When GeKO5Ta [C2/c] is calculated with DFT-PBEsol, the minimum optical phonon frequency ω_min at the Γ point (imaginary modes negative) is 80.12 cm-1, the orientationally averaged electronic relative permittivity εr,∞ is 4.084 and the n_avg (long-wavelength limit, mean over directions) is 2.021.
When Ba2Ga4InMgZn2 [C222] is calculated with DFT-r2SCAN, the minimum optical phonon frequency ω_min at the Γ point (imaginary modes negative) is 53.88 cm-1.
We ran PET-OMat-S (machine-learned potential) on Hf2NbSb [P4/mmm] and found that its elastic constant C44 is 58.62 GPa, its νH is 0.291, its polycrystalline longitudinal sound velocity is 4.250 km/s, its aggregate shear-wave velocity VS is 2.308 km/s and its Debye temperature derived from elastic moduli is 278.4 K.
We ran DFT-PBEsol on Cr2MoNb2Ta [Cmmm] and found that its Debye temperature derived from elastic moduli is 373.8 K.
We ran DFT-PBEsol on Ca3S5Se3Zn5 [P3m1] (remark: without LO-TO splitting) and found that its highest-frequency Γ mode without LO–TO splitting is 376 cm-1.
We ran DFT-r2SCAN on KLiRbSb [F-43m] and found that its V/N is 37.4 Å³/atom.
In experiments on InS (Pnnm), the volume is 23.29 Å³/atom (diffraction). We ran DFT (LDA) on InS [Pnnm] (remark: doubtful: it relaxed to a cell whose proportions differ from the given one's by over 8%) and found that its V/N is 22.2 Å³/atom.
When O4SiTi [Cmmm] is calculated with rigid-ion Morse (force field), the Voigt–Reuss–Hill shear modulus is 128.7 GPa, the VRH Young's modulus is 332.8 GPa, the νH is 0.293, the polycrystalline longitudinal sound velocity is 10.31 km/s, the aggregate shear-wave velocity VS is 5.580 km/s and the Debye temperature derived from elastic moduli is 879.4 K.
When AuCaCuGe2 [I-4m2] is calculated with LAK, the E_f is -0.33 eV atom⁻¹.
We ran DFT-HSE06 on Ag2O2Sr [I41/amd] and found that its volumetric mass density is 6.545 g/cm^3, its mean nearest-neighbour (NN) spacing is 2.149 Å, its lattice parameter a is 5.697 Å, its lattice constant c is 10.48 Å and its Ag-site bond length averaged over the 2 nearest neighbours is 2.083 Å.
When FLaSe [P63/mmc] is calculated with PET-MAD-S 1.6 (machine-learned potential), the V/N is 21.2 Å³/atom.
We ran DFT-HSE06 on Sr2Zn3Al [P-6m2] and found that its calculated bandgap energy is 0.00 eV.